DFT results

- tetragonal Ta3Nb3CN5 (P4mm): PBE+SOC (remark: doubtful: it includes the strain energy of another functional's geometry) energy of formation -0.90 eV per atom
- trigonal AuCuSn2 (P-3m1): LAK (remark: doubtful: it includes the strain energy of another functional's geometry) energy of formation 0.08 eV per atom
- tetragonal Ag4WO4 (I4/mmm): revTPSS (remark: doubtful: it includes the strain energy of another functional's geometry) energy of formation -0.56 eV per atom
- antimony trisulfide (Sb2S3), free-standing 2D crystal: DFT (r2SCAN) (remark: doubtful: it includes the strain energy of another functional's geometry) energy of formation -0.26 eV per atom
- monoclinic Sn2Ge2Te3Se (Cm): PET-OMat-S (machine-learned potential) energy of formation -0.22 eV per atom
- orthorhombic germanium monosulfide: DFT (PBEsol) (remark: doubtful: it includes the strain energy of another functional's geometry) energy of formation -0.30 eV per atom [measured: formation enthalpy -69 kJ/mol (298 K)]
- rhombohedral Zr3CN (R3c): PET-OMAD-S (machine-learned potential) energy of formation -1.20 eV per atom
- rock-salt ScC (Fm-3m): BLYP (remark: doubtful: it includes the strain energy of another functional's geometry) energy of formation -0.46 eV per atom
- monoclinic ordered In0.75Ga0.25N (Pm): PET-OMat-S (machine-learned potential) energy of formation -0.07 eV per atom
- Pt4Se7Te (Cm), sheet, 1 layer: optB88-vdW (remark: doubtful: it includes the strain energy of another functional's geometry) energy of formation -0.26 eV per atom
- Ni6CuIn5 (Pmm2): DFT (PBEsol) energy of formation -0.14 eV per atom
- monoclinic aluminum tantalate (AlTaO4) (C2/m): DFT (r2SCAN) (remark: doubtful: it includes the strain energy of another functional's geometry) energy of formation -3.24 eV per atom
- rhombohedral Mg2TiSnO6 (R3): DFT-LDA energy of formation -2.73 eV per atom
- orthorhombic ordered PtGe0.5Si0.5 (Pmma): revPBE (remark: doubtful: it includes the strain energy of another functional's geometry) energy of formation -0.46 eV per atom
- cubic CoTi (Pm-3m): RPBE (remark: doubtful: it includes the strain energy of another functional's geometry) energy of formation -0.32 eV per atom [measured: formation enthalpy -82.6 kJ/mol (298 K, direct synthesis calorimetry)]
- orthorhombic Ga3As2Sb (Imm2): DFT (PBE) (remark: doubtful: it includes the strain energy of another functional's geometry) energy of formation -0.26 eV per atom
- triclinic MgZn3Si4N8 (P1): DFT (PBE) (remark: doubtful: it includes the strain energy of another functional's geometry) energy of formation -0.89 eV per atom
- BiVO4 (P4/nbm): DFT (PBEsol) energy of formation -1.96 eV per atom
- triclinic Mg4Ge2SnSiN8 (P1): MACE-MPA-0 (machine-learned potential) energy of formation -0.72 eV per atom
- rhombohedral Sb2Se2Te (R3m), free-standing 2D crystal, thickness 1 layer: PBE+D3(BJ) energy of formation -0.14 eV per atom
- tetragonal sodium tetraselenophosphate (Na3PSe4) (P-421c): DFT (PBE) energy of formation -0.76 eV per atom
- rhombohedral K2NaAu3Sb2 (R-3m): DFT (PBEsol) (remark: doubtful: it includes the strain energy of another functional's geometry) energy of formation -0.33 eV per atom
- Ga2Al2SiGeO10 (P1): MACE-MPA-0 (machine-learned potential) energy of formation -2.52 eV per atom
- orthorhombic TaWSe4 (Pmmn), free-standing 2D crystal, thickness 1 layer: PBE+D3(BJ) energy of formation -0.55 eV per atom
- tetragonal Na6SbPS8 (P-4): revPBE (remark: doubtful: it includes the strain energy of another functional's geometry) energy of formation -0.79 eV per atom
- rhombohedral InAlGa2O6 (R3): PBE+D3 (remark: doubtful: it includes the strain energy of another functional's geometry) energy of formation -2.07 eV per atom
- In2AlAs3 (I-4m2): DFT-LDA (remark: doubtful: it includes the strain energy of another functional's geometry) energy of formation -0.26 eV per atom
- orthorhombic In6AlGaP2Sb6 (Imm2): PET-MAD-S 1.6+D3(BJ) (machine-learned potential) energy of formation -0.22 eV per atom
- orthorhombic TaNbO5 (Pmc21): revPBE energy of formation -2.62 eV per atom
- HfZr2SnO8 (I-4): DFT (PBEsol) energy of formation -3.06 eV per atom
- monoclinic TaNb2Se6 (C2/m), free-standing 2D crystal, thickness 1 layer: vdW-DF-cx (remark: doubtful: it includes the strain energy of another functional's geometry) energy of formation -0.75 eV per atom
- marcasite-type ruthenium diantimonide (Pnnm): DFT (PBEsol) energy of formation -0.26 eV per atom [measured: formation enthalpy -50.39 kJ/mol, or -0.1741 eV/atom (powder, high-temperature direct synthesis calorimetry)]